Computed values

Crystal; Space group; Case; experimental value; Method; Formation energy [eV/atom]
SrCuSi; P6̄m2; -; -; r²SCAN; -0.38
Heusler Ru₂NbGa; -; -; -; GGA-PBE; -0.49
ThNi2B2C; I4/mmm; -; -; r²SCAN; -0.51
Hg₃O₂; P2₁/c; -; -; r2SCAN+rVV10; -0.34
Rb₃MnO₄; Cmc2₁; -; -; GGA-PBE; -1.68
CrSnF₆; P1̄; -; -; r²SCAN; -2.72
Cr2ThO4; I41/a; -; -; HSE; -2.81
Cr₂MoO₆; P312; -; -; GGA-PBE; -1.90
Ag2TiBr6; R-3; -; -; r2SCAN+rVV10; -0.91
CoMnO(PO4); C2/c; -; -; r2SCAN+rVV10; -2.08
K₃Mn₄F₁₃; I4/mmm; -; -; r²SCAN; -2.92
melilite-type Ba₂ZnGe₂OS₆; -; -; -; r²SCAN; -1.47
CoP3; Im-3; -; formation enthalpy = -65 kcal/mol (298 K); r2SCAN+rVV10; -0.53
CsMnF4; Pmma; -; -; r2SCAN+U; -2.96
Mg(OH)₂·H₂O; P1; -; -; r2SCAN+D3; -1.53
TlInS₂; I4̄m2; -; -; HSEsol; -0.58
Cs₃HgCd₂As₃; P6̄2m; -; -; HSEsol; -0.45
Lu2TiO5; Pnma; -; -; r²SCAN; -3.70
Pa2MnSi4; Amm2; -; -; r²SCAN; -0.46
ScReOs₂B₂; P6̄2m; -; -; r²SCAN; -0.48
BiTeCl; Amm2; -; BiTeCl (P63mc): formation enthalpy = -165 kJ/mol, or -0.571 eV per atom (give or take 0.023, at 298 K, from vapour pressures); r2SCAN+D4; -0.48
FeCr(BO3)2; R-3; -; -; GGA-PBE; -1.98
LaTaO₄; C2/c; -; -; r²SCAN; -3.52
CaMnF₄; Cmc2₁; -; -; GGA-PBE; -3.05
LaRe₂Ni₉; R3̄m; no spin; -; r²SCAN; 0.00
CaGdAg₂Ge₂; P3m1; -; -; GGA-PBE; -0.53
Hf9Mo4B; P63/mmc; -; -; r²SCAN; -0.19
6H-perovskite Ba₃InRu₂O₉; -; -; -; r²SCAN; -2.16
Sr₂FeSbO₆; Cmmm; -; -; r2SCAN+U; -2.43
Mg₂HgTl; P6₃/mmc; -; -; r²SCAN; -0.11
NaNbO₃; R3c; -; NaNbO3 (rhombic, Pbcm): formation enthalpy = -1325 kJ/mol (298 K); HSE; -2.59
KMgGeS₃; Cm; -; -; r²SCAN; -1.15